Simulation summary

Crystal  Space group  System  Theory  Result  observed
Gd2S3-type Sc2O3  -  -  r²SCAN  net magnetic moment μ 0.0 μ_B/atom  -
Rb5Gd2Sc3O10  C2/m  U: 5, valence: 3  r2SCAN+U, with Gd³⁺ and U = 5 eV  Eg (r2SCAN+U, 4f electrons included) 3.66 eV  -
Sr2Pd6Si  R-3m  (10-11) surface  RPBE  RPBE-calculated oxygen adsorption energy ΔE_O* 0.37 eV; RPBE Ead(CO) -1.45 eV; O adsorption energy minus CO adsorption energy (RPBE) 1.82 eV  -
Zr4Mn3Fe3Co2  Amm2  -  r²SCAN  modulus of rigidity (G) 74 GPa; tensile modulus 187 GPa  -
Cu16Ta3Nb12WO48  C2  -  r²SCAN  calculated Eg 0.0 eV  -
Cd4Ta2O9  Cc  -  r²SCAN  mean atomic volume 13 A^3/atom  -
(010) Sr3As4 surface  Fdd2  -  r2SCAN+rVV10  specific surface energy 0.7 J/m²  -
K2GeTeS2  C2/m  -  HSE06  calculated Eg 2.2 eV  -
Pd15As2  R-3  -  r²SCAN  mean atomic volume 15 A^3/atom  -
Dy2O3  R-3m  -  r²SCAN  mean atomic volume 14 A^3/atom  Dy2O3 (Ia-3): volume = 15.01 Å³/atom (diffraction)
Y5CSe4  I4/m  -  r²SCAN  formation energy -1.8 eV atom⁻¹  -
AgIn3As2S2  P-4m2  -  r2SCAN+rVV10  modulus of rigidity (G) 19 GPa; tensile modulus 53 GPa  -